Computed values

[HSE06] Ag2Ca(CO3)2 in R-3: calculated Eg (direct) = 3.79 eV
[r2SCAN] 1T-zirconium(IV) selenide: calculated Eg (direct) = 1.43 eV [expt.: smallest direct gap = 1.61 eV]
[HSE06] monoclinic Br6HgMgRb2 in C2/m: calculated Eg (direct) = 2.96 eV
[r2SCAN+rVV10] cubic Cs2ILuO6 in Fm-3m: calculated Eg (direct) = 2.16 eV